First-principles data

Measurements on BaSF (C2/m) find a volume of 22.68 Å³/atom (293 K, diffraction). Calculations on BaSF (C2/m) with LDA yield a volume of 21.3 Å³/atom.
With HSE06, we obtain for Ca₄Cu₄SbAs₃ (I4mm) a volume of 20.6 Å³/atom.
Experiment gives unstrained MgTe (P63mc) a volume of 33.00 Å³/atom (diffraction). Calculations on MgTe (R-3m) (+0.5% isotropic strain within the (0001) plane) with LDA yield a volume of 31.3 Å³/atom.
As measured, MnZn (Pm-3m) has a volume of 14.47 Å³/atom (diffraction). Calculations on B2 MnZn (Pm-3m) with r2SCAN yield a volume of 14.4 Å³/atom.
With PBEsol, we obtain for Li₂CdSnBr₆ (R3) (+1.5% isotropic strain within the (10-10) plane) a volume of 27.1 Å³/atom.
In the lab, unstrained SrSiO3 (C2/c) shows a volume of 14.92 Å³/atom (293 K, diffraction). Calculations on pseudowollastonite-type SrSiO₃ (+2.4% isotropic strain within the (001) plane) with rigid-ion Morse (force field) yield a volume of 15.7 Å³/atom.
Calculations on Sc₂Te (P6₃mc) with MACE-MPA-0 (machine-learned potential) yield a volume of 26.3 Å³/atom.
Calculations on Li₂InGaTe₄ (I-4) (external pressure of 8 GPa) with PBEsol+U yield a volume of 25.6 Å³/atom.
With MACE-MPA-0 (machine-learned potential), we obtain for W₃Nb (Pm-3n) a volume of 16.9 Å³/atom.
Calculations on Cd₂SeTe (P-4m2) with SG4 yield a volume of 31.2 Å³/atom.
Calculations on Hf₃TaN₄ (Pmm2) (+1.5% strain applied along the [100] axis) with r2SCAN+D3(BJ)-ATM yield a volume of 11.4 Å³/atom.
In experiments on unstrained WCo3 (P63/mmc), the volume is 11.69 Å³/atom (diffraction). With BEEF-vdW, we obtain for D019 WCo₃ (P6₃/mmc) (-1.5% isotropic strain within the (10-10) plane) (remark: doubtful) a volume of 11.4 Å³/atom.